DFT (PBEsol) predicts that ordered Ga0.6In0.4Bi (space group I-4m2, tetragonal) (remark: without LO-TO splitting) has a top zone-centre optical mode of 180 1/cm.
PET-OMat-S (machine-learned potential) gives Ta2Nb2AsP3 (space group Pmm2, orthorhombic) an average volume per atom of 16 Å³ per atom.
rVV10 predicts that epsilon-InSe (space group P-6m2) (+2.25% shear strain between [1-100] and [0001]) (remark: without LO-TO splitting) has a top zone-centre optical mode of 211 1/cm. Experimentally, unstrained InSe (P-6m2) has a highest zone-centre phonon of 226 cm⁻¹ (Raman scattering).
r2SCAN+SOC predicts that Ti2HfZn (space group I4/mmm, tetragonal) has an average volume per atom of 17 Å³ per atom.
TPSS gives Pb3SnS2Se2 (space group R-3m, rhombohedral) (remark: doubtful: it includes the strain energy of another functional's geometry) an enthalpy of formation of -0.6 eV per atom.
HSE06 hybrid DFT gives hexagonal GST-147 (space group P-3m1, trigonal) (+1.6% uniaxial strain along [1-100]) a computed lowest direct band-gap energy E_dir of 0.455 eV.
MACE-MPA-0 (machine-learned potential) predicts that MgHg3O4 (space group P-43m) (remark: doubtful: the cell is unstable against strain in DFT) has a bulk modulus K of 91 GPa.
rev-vdW-DF2 predicts that Zr2CoIr3In2 (space group C222) (+1% biaxial strain in the (010) plane) has a density of states N(E) averaged over approximately EF ± 0.2 eV of 0.372 states/eV per atom.
r2SCAN meta-GGA predicts that ordered Sn0.6Si0.3Ge0.1 (space group R3m, rhombohedral) (+0.5% uniaxial strain along [11-20]) has a lowest optical phonon frequency at Γ (imaginary shown as negative) of 32.20 1/cm.
DFT (PBEsol) predicts that CaYSe2 (space group R-3m, rhombohedral) has a direction-averaged ρλ of 17.89 10⁻¹⁶ Ω m², a basal-plane ρλ of 15.65 10⁻¹⁶ Ω m², a c-axis resistivity scaling figure of merit (ρ0λ) of 25.04 10⁻¹⁶ Ω m², a νH of 0.245, a polycrystalline longitudinal sound velocity of 4.971 km s⁻¹ and a polycrystalline transverse sound velocity of 2.889 km s⁻¹.
DFT (PBEsol) gives Th2NSbO (space group P3m1) a C33 of 208.3 GPa, a C44 of 82.28 GPa, a νH of 0.288, a polycrystalline longitudinal sound velocity of 4.573 km s⁻¹, a polycrystalline transverse sound velocity of 2.496 km s⁻¹ and a θD from elastic constants of 300.6 K.
r2SCAN meta-GGA gives Zr2PtPd (space group Cmmm, orthorhombic) an enthalpy of formation of -0.8 eV per atom.
r2SCAN meta-GGA gives Rb2AgBi (space group Cmcm, orthorhombic) a lowest optical phonon frequency at Γ (imaginary shown as negative) of 26.89 1/cm.
DFT (PBEsol) predicts that Cu2CaGeTe4 (space group I-42m, tetragonal) (remark: without LO-TO splitting) has a top zone-centre optical mode of 223 1/cm.
DFT (PBEsol) gives TiNb2Si2C5 (space group R3m) a C33 of 313.1 GPa, a C44 of 28.71 GPa, a νH of 0.356, a polycrystalline longitudinal sound velocity of 7.669 km s⁻¹, a polycrystalline transverse sound velocity of 3.629 km s⁻¹ and a θD from elastic constants of 526.6 K.
SCAN predicts that TiNiSi (space group P4/nmm, tetragonal) has an average volume per atom of 13 Å³ per atom. In the lab, TiNiSi (Pnma) shows a volume of 13.19 Å³/atom (diffraction).